Computed values

Compound; Symmetry; Method; Result; observed
inverse Heusler Fe₂NiSi; -; r2SCAN; "largest atom-resolved magnetic moment 2.90 μ_B; spontaneous magnetization 1.42 T; unsigned degree of spin polarisation at E_F 20 %; energy change from FM to the most stable non-FM ordering 76 meV per magnetic atom"; saturation moment per atom = 1.025 μB (inverse Heusler, Hg2CuTi type, SQUID magnetometry)
Sr3CuRhO6; C2/c; r2SCAN; "largest atom-resolved magnetic moment 0.59 μ_B; spontaneous magnetization 0.00 T; energy change from FM to the most stable non-FM ordering -12 meV per magnetic atom"; -
Fe₂Co₃Al; P-3m1, no. 164; r2SCAN; "largest atom-resolved magnetic moment 3.00 μ_B; spontaneous magnetization 1.70 T; unsigned degree of spin polarisation at E_F 100 %; energy change from FM to the most stable non-FM ordering 141 meV per magnetic atom"; -
Cu₁₁Mn₁₃O₃₂; C2/m, no. 12; r2SCAN+U; "largest atom-resolved magnetic moment 3.42 μ_B; spontaneous magnetization 0.77 T; unsigned degree of spin polarisation at E_F 100 %; energy change from FM to the most stable non-FM ordering -20 meV per magnetic atom"; -
Fe₃Pd₄Cu; P4/mmm, no. 123; r2SCAN; "largest atom-resolved magnetic moment 3.44 μ_B; spontaneous magnetization 1.18 T; unsigned degree of spin polarisation at E_F 50 %; energy change from FM to the most stable non-FM ordering 49.2 meV per magnetic atom"; -
Mn₂V₃O₈; C2/m, no. 12; r2SCAN+U; "largest atom-resolved magnetic moment 4.15 μ_B; spontaneous magnetization 0.00 T; energy change from FM to the most stable non-FM ordering -3 meV per magnetic atom"; -
Mn2PdB; Cmcm; r2SCAN; "largest atom-resolved magnetic moment 3.24 μ_B; spontaneous magnetization 0.00 T; unsigned degree of spin polarisation at E_F 0.00 %; energy change from FM to the most stable non-FM ordering -182 meV per magnetic atom"; -
NbMo₂O₆; P4₂/mnm, no. 136; r2SCAN; "largest atom-resolved magnetic moment 0.95 μ_B; spontaneous magnetization 0.00 T"; -
FeGa; R-3m; r2SCAN; "largest atom-resolved magnetic moment 2.68 μ_B; spontaneous magnetization 1.03 T; unsigned degree of spin polarisation at E_F 64 %; energy change from FM to the most stable non-FM ordering 7 meV per magnetic atom"; -
Hf₂NiAl₃; R-3m, no. 166; r2SCAN; "largest atom-resolved magnetic moment 0.39 μ_B; spontaneous magnetization 0.00 T; unsigned degree of spin polarisation at E_F 0.00 %; energy change from FM to the most stable non-FM ordering -12 meV per magnetic atom"; -